Calculated properties

A (11-20)-oriented surface of Ga<sub>2</sub>In<sub>3</sub>P<sub>4</sub>Sb [R3m, No. 160] (thickness t = 8.2 Å) was studied in PBEsol, where its electron affinity χ equals 4.01 eV.
Within HISS, a (100)-oriented surface of AlIn<sub>4</sub>PSb<sub>4</sub> [Imm2, No. 44] (thickness t = 8.9 Å) (remark: doubtful: this k-mesh is coarse for a metal) is found to have an electron affinity χ of 3.72 eV.
A (100)-oriented surface of GaNa<sub>3</sub>I<sub>4</sub> [I4/mmm, No. 139] (thickness t = 9.6 Å) was studied in HSE06, where its electron affinity χ equals 2.23 eV.
Within HSE06, a (010)-oriented surface of TlCsTeSe<sub>2</sub> [C2/m, No. 12] (thickness t = 5.4 Å) is found to have an electron affinity χ of 2.33 eV.
Within r2SCAN, a (11-20)-oriented surface of AlGa<sub>3</sub>N<sub>2</sub>P<sub>2</sub> [R3m, No. 160] (thickness t = 7.0 Å) is found to have an electron affinity χ of 4.22 eV.
A (11-20)-oriented surface of In<sub>4</sub>PAsSb<sub>2</sub> [P3m1, No. 156] (thickness t = 8.8 Å) was studied in r2SCAN, where its electron affinity χ equals 3.81 eV.
A (10-10)-oriented surface of RhKSe<sub>2</sub> [P-3m1, No. 164] (thickness t = 9.9 Å) was studied in HSE06, where its electron affinity χ equals 3.41 eV.
Within r2SCAN, a (11-20)-oriented surface of Zn<sub>4</sub>CdS<sub>2</sub>Se<sub>3</sub> [R3m, No. 160] (thickness t = 7.9 Å) is found to have an electron affinity χ of 3.72 eV.
A (100)-oriented surface of YSrSe<sub>2</sub>F [P4/nmm, No. 129] (thickness t = 8.1 Å) was studied in HSE03, where its electron affinity χ equals 3.51 eV.
Within WC, a (11-20)-oriented surface of K<sub>2</sub>RbI<sub>3</sub> [P-3m1, No. 164] (thickness t = 12.6 Å) is found to have an electron affinity χ of 1.47 eV.
Within HSE06, a (010)-oriented surface of Sn<sub>2</sub>PbK<sub>2</sub>Se<sub>4</sub> [C2/m, No. 12] (thickness t = 8.3 Å) is found to have an electron affinity χ of 2.32 eV.
A sheet of ZrSnS4 [Cm] (1 layer) was studied in rVV10, where its electron affinity χ equals 6.47 eV.
Within HSE06, a (101)-oriented surface of ZnBaSe<sub>2</sub> [P4<sub>2</sub>/m, No. 84] (thickness t = 12.8 Å) is found to have an electron affinity χ of 3.00 eV.
A sheet of γ-InSe [R3m] (2 layers) was studied in r2SCAN+D3(BJ), where its electron affinity χ equals 4.41 eV. Experimentally, InSe (layered, R3m) has an electron affinity of 4.45 eV (few layers).
Within r2SCAN, a (100)-oriented surface of Sc<sub>2</sub>YN<sub>3</sub> [P4/nmm, No. 129] (thickness t = 6.5 Å) is found to have an electron affinity χ of 2.02 eV.
Within r2SCAN, a (001)-oriented surface of BiIrSe [P2<sub>1</sub>3, No. 198] (thickness t = 9.4 Å) is found to have an electron affinity χ of 4.57 eV.
A (010)-oriented surface of BeGeN<sub>2</sub> [Pna2<sub>1</sub>, No. 33] (thickness t = 5.9 Å) was studied in HISS+SOC, where its electron affinity χ equals 2.77 eV.
Within r2SCAN+D3(BJ), a two-dimensional (2D) nanosheet of Ga<sub>4</sub>Se<sub>3</sub>S [C2/m, No. 12] (layer number N = 1) (remark: doubtful) is found to have an electron affinity χ of 3.55 eV.
The (100) surface of RbCuO2 [Cmcm] (12.1 Å film) was studied in PBEsol, where its electron affinity χ equals 3.27 eV.
Within PBEsol, a (11-20) film of FrZnBi (about 9 Å thick, with Sb for the outermost Bi) is found to have an electron affinity χ of 2.69 eV.
Within HSE06, a (11-20)-oriented surface of Ba<sub>2</sub>Zn<sub>2</sub>SiSn [P-6m2, No. 187] (thickness t = 9.0 Å) is found to have an electron affinity χ of 2.82 eV.
Within LDA, a (010)-oriented surface of GaBiO<sub>3</sub> [Pmc2<sub>1</sub>, No. 26] (thickness t = 11.8 Å) is found to have an electron affinity χ of 4.47 eV.
A (010)-oriented surface of RuSbAs [P2<sub>1</sub>/c, No. 14] (thickness t = 12.8 Å) was studied in HSE06, where its electron affinity χ equals 4.63 eV.
Within PBEsol, a (010)-oriented surface of MgLiCl<sub>2</sub>Br [P2<sub>1</sub>/m, No. 11] (thickness t = 7.5 Å) is found to have an electron affinity χ of 2.58 eV.
Within r2SCAN, a (001)-oriented surface of VTlK<sub>2</sub>Se<sub>4</sub> [I-42m, No. 121] (thickness t = 11.4 Å) is found to have an electron affinity χ of 4.40 eV.
A (110)-oriented surface of Ga<sub>2</sub>AsSb [Pmn2<sub>1</sub>, No. 31] (thickness t = 8.1 Å) was studied in EV93, where its electron affinity χ equals 3.61 eV.
The (001) surface of Cd2SiO4 [Fddd] (11.8 Å film) was studied in PBEsol, where its electron affinity χ equals 5.45 eV.
Within mBEEF, a (100)-oriented surface of SrS<sub>3</sub> [P-42<sub>1</sub>m, No. 113] (thickness t = 10.0 Å) is found to have an electron affinity χ of 3.83 eV.
Within SOGGA, a (010)-oriented surface of ZnMnF<sub>4</sub> [P2<sub>1</sub>/c, No. 14] (thickness t = 4.8 Å) (remark: not the ground state) is found to have an electron affinity χ of 4.15 eV.
Within GAM, a (100)-oriented surface of ZrNaRb<sub>2</sub>OF<sub>5</sub> [I4mm, No. 107] (thickness t = 12.3 Å) is found to have an electron affinity χ of 1.74 eV.
Within HSE06, a (010)-oriented surface of AuScBaTe<sub>3</sub> [P2<sub>1</sub>/m, No. 11] (thickness t = 13.0 Å) is found to have an electron affinity χ of 3.36 eV.
A (0001)-oriented surface of Bi<sub>2</sub>S<sub>3</sub> [R-3c, No. 167] (thickness t = 12.4 Å) was studied in r2SCAN+D4, where its electron affinity χ equals 3.39 eV.